With PBEsol, we obtain for ordered In0.4Ga0.6As [#119] (+0.75% uniaxial strain along [110]) (remark: without LO-TO splitting) a top zone-centre optical mode of 259 1/cm. Measurements on unstrained In0.4Ga0.6As (alloy, F-43m) find a highest zone-centre phonon of 260 cm⁻¹ (far-infrared reflectivity).
Calculations on NiPtRu2 [#123] (+2.4% uniaxial strain along [100], other dimensions held) with PBEsol yield a mean nearest-neighbour (NN) spacing of 2.652 Å, a minimum first-shell distance around Pt of 2.652 Å and a maximum distance from Pt to its first-shell neighbors of 2.691 Å.
With SevenNet-0 (machine-learned potential), we obtain for HfSi4V [#38] an E_form of -0.4 eV atom⁻¹.
Calculations on Si5C3Ge2 [R3m] (at 1.5 GPa) with r2SCAN yield a density of states within about 0.2 eV of the Fermi energy of 0.157 states/eV per atom.